First-principles data

Q: What does PET-MAD-S 1.6 (machine-learned potential) give for ScTi3Bi2P2 in #156 (remark: without LO-TO splitting)?
A: The highest optical phonon frequency at Γ is 391 1/cm.

Q: What does r²SCAN+D3(BJ) give for C8H4Cl2N2 in #15 (at 2 GPa) (remark: without LO-TO splitting)?
A: The highest optical phonon frequency at Γ is 3211 1/cm.

Task: estimate the PET-OMat-S (machine-learned potential) result for Rh2CoAl3 in #123 (remark: without LO-TO splitting).
Answer: highest optical phonon frequency at Γ 384 1/cm

Task: estimate the MEAM (force field) result for Mn2Fe3Ni5 in #123 (remark: without LO-TO splitting).
Answer: highest optical phonon frequency at Γ 267 1/cm

Task: estimate the SevenNet-0 (machine-learned potential) result for nickel niobate (NiNb2O6) in #65 (remark: not the ground state; without LO-TO splitting).
Answer: highest optical phonon frequency at Γ 782 1/cm
When NiNb2O6 (columbite, orthorhombic, Pbcn) is measured, the highest zone-centre phonon is 882 cm⁻¹ (powder, 300 K, micro-Raman).

Task: estimate the PET-OMat-S (machine-learned potential) result for Cs2MgCdP2 in #115 (remark: without LO-TO splitting).
Answer: highest optical phonon frequency at Γ 281 1/cm

Q: What does MACE-MPA-0 (machine-learned potential) give for Zr2TiNbSi4 in #6 (remark: without LO-TO splitting)?
A: The highest optical phonon frequency at Γ is 388 1/cm.

Q: What does MACE-MPA-0+D3(BJ) (machine-learned potential) give for CuSiSbS in #160 (remark: without LO-TO splitting)?
A: The highest optical phonon frequency at Γ is 448 1/cm.

Task: estimate the LDA result for MgHf3N in #221 (remark: without LO-TO splitting).
Answer: highest optical phonon frequency at Γ 573 1/cm

Task: estimate the PBEsol result for In3TiSn2N2 in #156 (remark: without LO-TO splitting).
Answer: highest optical phonon frequency at Γ 556 1/cm

Q: What does MACE-MPA-0 (machine-learned potential) give for PbCu2O3 in #65 (remark: without LO-TO splitting)?
A: The highest optical phonon frequency at Γ is 501 1/cm.

Q: What does PET-OMat-S (machine-learned potential) give for LaPd4Al3 in #12 (remark: without LO-TO splitting)?
A: The highest optical phonon frequency at Γ is 313 1/cm.

Q: What does EAM (force field) give for Co2Pt2Ni3 in #160 (remark: without LO-TO splitting)?
A: The highest optical phonon frequency at Γ is 301 1/cm.

Task: estimate the PET-OMat-S (machine-learned potential) result for ordered HfSi0.5Ge0.5 in #26 (remark: without LO-TO splitting).
Answer: highest optical phonon frequency at Γ 337 1/cm

Q: What does r2SCAN give for neptunium (Np) in #129 (+2.4% biaxial strain in the (001) plane) (remark: without LO-TO splitting)?
A: The highest optical phonon frequency at Γ is 132 1/cm.

Task: estimate the MACE-MPA-0 (machine-learned potential) result for VMnFe in #129 (remark: without LO-TO splitting).
Answer: highest optical phonon frequency at Γ 276 1/cm

Q: What does PBEsol give for Pd5PbGe in #123 (remark: without LO-TO splitting)?
A: The highest optical phonon frequency at Γ is 246 1/cm.

Q: What does PBEsol give for Ag5Cu3 in #10 (remark: without LO-TO splitting)?
A: The highest optical phonon frequency at Γ is 220 1/cm.

Q: What does r2SCAN give for CsGeBiI6 in #149 (remark: without LO-TO splitting)?
A: The highest optical phonon frequency at Γ is 146 1/cm.

Task: estimate the SevenNet-l3i5 (machine-learned potential) result for Ca3CuN2O in P4/mmm (remark: without LO-TO splitting).
Answer: highest optical phonon frequency at Γ 672 1/cm

Task: estimate the SevenNet-0+D3(BJ) (machine-learned potential) result for CdZn3O4 in Cm (remark: without LO-TO splitting).
Answer: highest optical phonon frequency at Γ 525 1/cm

Task: estimate the PET-OMat-S (machine-learned potential) result for Ru6In5Sn in #65 (remark: without LO-TO splitting).
Answer: highest optical phonon frequency at Γ 205 1/cm

Q: What does PBEsol give for Nb5Pt in #12 (remark: without LO-TO splitting)?
A: The highest optical phonon frequency at Γ is 243 1/cm.

Task: estimate the PET-OMAD-S (machine-learned potential) result for MgScInAl in Pmmm (remark: without LO-TO splitting).
Answer: highest optical phonon frequency at Γ 282 1/cm

Q: What does PBEsol give for Fe2Ni9Pb in #123 (remark: without LO-TO splitting)?
A: The highest optical phonon frequency at Γ is 285 1/cm.

Q: What does PET-OMat-S (machine-learned potential) give for Hf6Sn2As in #189 (remark: without LO-TO splitting)?
A: The highest optical phonon frequency at Γ is 262 1/cm.

Q: What does PBEsol give for LaPdSi2 in #63 (remark: without LO-TO splitting)?
A: The highest optical phonon frequency at Γ is 358 1/cm.

Q: What does EAM (force field) give for WCu8 in #139 (remark: doubtful: it relaxed to a cell whose proportions differ from the given one's by over 8%; without LO-TO splitting)?
A: The highest optical phonon frequency at Γ is 242 1/cm.

Q: What does PET-OMat-S (machine-learned potential) give for ZnSn2HgSe4 in P2/m (remark: without LO-TO splitting)?
A: The highest optical phonon frequency at Γ is 146 1/cm.

Q: What does HSE06 give for CaZn2Ga in #166 (remark: without LO-TO splitting)?
A: The highest optical phonon frequency at Γ is 205 1/cm.

Task: estimate the PBEsol result for Nb10Ga7 in #162 (remark: without LO-TO splitting).
Answer: highest optical phonon frequency at Γ 305 1/cm

Q: What does BEEF-vdW give for NaRhS2 in R3m (remark: without LO-TO splitting)?
A: The highest optical phonon frequency at Γ is 308 1/cm.